Compound; Space group; Case; Functional; Remark; Theoretical min. direct gap [eV]; measured
Sr3HfSn2O9; P4/mmm; -; DFT (LDA); -; 2.059; -
Cs2SnBr4Cl2; I4/mmm; -; DFT-r2SCAN; -; 1.994; -
Zr3TiO6Se2; Pm; -; GW (G0W0 from PBE); -; 2.603; -
Ga3AlN4; P-43m; -0.5% axial strain in the [111] direction; HSE06@PBE; -; 3.405; Ga3AlN4 (alloy, P63mc): band gap 3.95 eV (film, 106 nm, 300 K, spectroscopic ellipsometry)
Na2O; Pn-3m; -; DFT-r2SCAN; -; 1.028; -
thallium niobate (TlNbO3); Pbcm; -; DFT-PBEsol; -; 2.984; -
AgCuCl2; P-4m2; -; vdW-DF-cx; doubtful: it relaxed to a cell whose proportions differ from the given one's by over 8%; 1.081; -
ScAlIn2O6; R3; +2.4% biaxial (10-10) strain at constant perpendicular cell length; B3LYP; -; 4.266; -